Benchmark for Ba3MgSb2O9 (P63/mmc)

Lattice constant a: calculated: B3LYP 5.919 Å; r2SCAN+D4 5.842 Å; GGA-PBE 5.913 Å; r2SCAN+D3 5.834 Å; RPBE 5.985 Å; PBE0 5.85 Å; r²SCAN 5.859 Å; r2SCAN+rVV10 5.833 Å; HSE06+D3 5.783 Å; HSE 5.852 Å; BLYP 5.989 Å; GGA-PBEsol 5.828 Å; revPBE+D3 5.869 Å; LDA 5.763 Å | expt.: 5.844 Å (diffraction)
Lattice constant c: calculated: LDA 14.27 Å; r2SCAN+D3 14.4 Å; revPBE 14.77 Å; B3LYP 14.61 Å; r2SCAN+rVV10 14.4 Å; revPBE+D3 14.52 Å; PBE0 14.45 Å; GGA-PBEsol 14.44 Å; r2SCAN0 14.35 Å; r²SCAN 14.46 Å; HSE06+D3 14.29 Å; r2SCANh 14.42 Å; HSE 14.45 Å; GGA-PBE 14.64 Å | expt.: 14.409 Å (diffraction)
Volume: calculated: revPBE 15.17 Å³/atom; GGA-PBE 14.78 Å³/atom; r2SCANh 14.22 Å³/atom; LDA 13.69 Å³/atom; r²SCAN 14.33 Å³/atom; PBE0 14.27 Å³/atom; PBE+D3 14.4 Å³/atom; GGA-PBEsol 14.16 Å³/atom; RPBE 15.31 Å³/atom; r2SCAN0 14.06 Å³/atom; r2SCAN+rVV10 14.15 Å³/atom; r2SCAN+D4 14.21 Å³/atom; r2SCAN+D3 14.15 Å³/atom; HSE 14.29 Å³/atom | expt.: 14.21 Å³/atom (diffraction)
Static dielectric constant: calculated: PBE0 18.8; r2SCAN0 15.8; revPBE+D3 19.8; r²SCAN 17.2; PBE+D3 20.1; r2SCANh 16.6; r2SCAN+D4 16.8; HSE 19.2; GGA-PBE 23.1; HSEsol 17.8; LDA 18.9; GGA-PBEsol 20.8; revPBE 26.1; HSE06+D3 16.4 | expt.: 21.5 (ceramic, at 5.1 GHz)